rhombohedral ordered In0.8Al0.2P0.4Sb0.6 (R3m) / r2SCAN / volume 30.1 Å³ per atom
orthorhombic PtPdSi2 (Pmn21), under 12 GPa pressure / MACE-MPA-0 (machine-learned potential) / volume 14.1 Å³ per atom
orthorhombic InAl6P5As2 (Imm2) / PET-MAD-S 1.6 (machine-learned potential) / formation energy -0.65 eV per atom
Ni2GeSi (Pmc21), +3% uniaxial strain along [001] / PBE / longest distance from Si to its first shell of neighbours 2.794 Å / mean transverse strain -1.052 %
3C-AlN, biaxial ε_∥ = -2%, (111) plane / MACE-MPA-0+D3(BJ) (machine-learned potential) / lowest optical phonon at the zone centre (negative if imaginary) 659.1 cm⁻¹
monoclinic H3TeCCl3 (P21/c) / r²SCAN+D3(BJ) / volume 18.5 Å³ per atom [expt.: volume = 18.84 Å³/atom (diffraction)]
cubic Cs2HgSe (Fm-3m) / PBE+D3(BJ) / bulk modulus 15 GPa
cubic Ir4Mn3Al (Im-3m) / PBEsol / bulk modulus 253 GPa
tetragonal Sr3HfMn2O9 (P4/mmm) / r2SCAN (remark: not the ground state) / volume 12.1 Å³ per atom
monoclinic CoNiGeSi (P21), biaxial ε_∥ = -1.6%, (001) plane / WC / calculated band gap 0.00 eV
trigonal InScNP (P3m1) / PBE / lowest optical phonon at the zone centre (negative if imaginary) 91.64 cm⁻¹
monoclinic YSc3InN5 (Cm), -1.5% (010) biaxial strain, out-of-plane dimension fixed / PET-OMAD-S (machine-learned potential) / energy relative to the unstrained cell 7.924 meV/atom / mean in-plane stress, positive in tension -7.250 GPa
hexagonal ZnIn2SnO6 (P-6m2), under 10 GPa pressure / PBE / volume 12.4 Å³ per atom
tetragonal TaSbO5 (I4mm), under 5 GPa pressure / PBEsol / calculated band gap 2.06 eV
orthorhombic FeCuSi2 (Pmn21) / LDA / density of states within about 0.2 eV of the Fermi level 0.297 states/eV per atom / spin polarisation near the Fermi level 27.85 % / largest spin moment on one atom 1.013 μB
hexagonal PdCu3InBi (P-6m2) / PBE / density of states within about 0.2 eV of the Fermi level 0.322 states/eV per atom
A-site-ordered perovskite GdMn4Cu3O12 / PBE+U / lattice constant a 7.429 Å
ScGa3O6 (Cm) / WC (remark: doubtful: it includes the strain energy of another functional's geometry) / formation energy -2.26 eV per atom
AgNiSb2 (P-3m1) / PET-OMat-S (machine-learned potential) / bulk modulus 81 GPa
tetragonal Sr2HfPbO6 (P4/mmm) / SevenNet-l3i5 (machine-learned potential) / volume 14.9 Å³ per atom
tetragonal ZrSe2 (P42/nmc) / AM05 / volume 23.3 Å³ per atom
trigonal ordered InTe0.5Se0.25S0.25 (P3m1), P3m1 configuration, 0% heteroatomic pairs / PBE+D3(BJ) / energy relative to the P3m1 order with 25% unlike pairs -1.531 meV/atom
tetragonal SrAl2TiO6 (P4/mmm) / PBE / hole mass (harmonic mean over directions) 0.623 m_e
FeCo9 (P-6m2) / EAM (force field) / volume 11.2 Å³ per atom